Crystal, Symmetry, System, lab value, Theory, Remark, Atomic volume [Å3/atom]
geikielite (MgTiO3), R-3, -, volume 10.25 Å³/atom (diffraction), GGA-PBEsol, -, 10.2
Ta2NbVC3, R3m, at 15 GPa, -, GGA-PBEsol, -, 11.0
Cd4HgZnS6, Cm, at 1 GPa, -, GGA-PBE, -, 24.7
tetragonal NiO, I-4m2, -, NiO (Fm-3m): volume 9.12 Å³/atom (diffraction), GGA-PBE, not the ground state, 11.0
CuPt-ordered In2PAs, R3m, -, -, GFN1-xTB (tight binding), -, 27.2
tetragonal Ba2ZrPbO6, P4/mmm, -, -, WC, -, 15.3
tetragonal Na5CoSO2, P4/mmm, -1% biaxial strain in the (001) plane, unstrained Na5CoSO2 (P4/mmm): volume 18.92 Å³/atom (diffraction), GGA-PBE, -, 18.8
trigonal ordered CdSe0.5Te0.5, P3m1, -, -, GGA-PBEsol, -, 31.8
Te-I, -, -1% uniaxial strain along [1-100], unstrained Te (P3121): volume 34.00 Å³/atom (diffraction), PBE+D3(BJ), -, 31.8
rock-salt SrO, -, at 10 GPa, SrO (Fm-3m) at ambient pressure: volume 17.18 Å³/atom (diffraction), r²SCAN, -, 15.8
hexagonal Ba2CuS3, P-6, -, -, GGA-PBE, -, 35.6
In2Ga2P3Sb, Amm2, Amm2 order, -, GGA-PBEsol, -, 24.7